DFT results

When MgNaAgSnS$_4$ in No. 82 (+2.4% uniaxial strain along [001], other dimensions held) is calculated with HSE06, the calculated smallest direct gap is 2.562 eV.
We ran HSE06 on Cu$_2$SnTe$_3$ (copper tin telluride) in No. 44 and found that its volume is 29.0 Å³/atom.
When CsRbNaAlH$_6$ in No. 216 (+1% biaxial strain in the (001) plane, other dimensions held) is calculated with r2SCAN, the frequency of the lowest Γ-point optical mode (negative values denote imaginary frequencies) is 82.95 cm-1, the average electronic part of the relative permittivity is 3.260, the direction-averaged n(0) is 1.806 and the optical birefringence (extraordinary minus ordinary) is -0.003.
When CoNbO$_3$ (cobalt niobium oxide) in No. 148 is calculated with rVV10+U, the total magnetic moment per atom is 0.00 μB/atom.
We ran LDA on intermetallic LuRhAu$_2$ in No. 123 and found that its volume is 16.8 Å³/atom.
When intermetallic LaNi$_3$ZnAl in No. 10 is calculated with HSE06, the calculated E$_{gap}$ is 0.00 eV.
Measurements on unstrained MgTe (P63mc) find a volume of 32.42 Å³/atom (diffraction). We ran LAK on wurtzite MgTe in P63mc (-2% uniaxial strain along [11-20]) and found that its volume is 34.4 Å³/atom.
We ran HSE06 on intermetallic TiPd$_2$ in No. 139 (+3% uniaxial strain along [100]) (remark: without LO-TO splitting) and found that its ω$_{max}$(Γ) is 215 cm-1.
When Cd$_3$Mg$_2$STe$_4$ in No. 160 is calculated with PBEsol, the volume is 31.7 Å³/atom.
When YAu$_3$Ge (yttrium gold germanide) in No. 99 is calculated with r2SCAN, the formation energy from the elements is -0.51 eV per atom.
We ran r2SCAN on Sr$_2$Ge (distrontium germanide) in No. 225 (-0.5% uniaxial strain along [111]) and found that its cell parameter a is 7.643 angstrom, its volumetric mass density is 3.688 g/cm^3, its mean distance to the closest neighbouring atom is 3.298 angstrom, its shortest bond length from Ge to its first coordination sphere is 3.298 angstrom, its d$_{max}$ from Ge to its first coordination shell is 3.313 angstrom and its average transverse strain is 0.141 %.
We ran r2SCAN on KNa$_2$TlBrCl$_3$ in No. 6 (+3% biaxial strain in the (001) plane, other dimensions held) and found that its strain energy per atom is 6.731 meV/atom and its average in-plane normal stress (+ tensile, − compressive) is 1.203 GPa.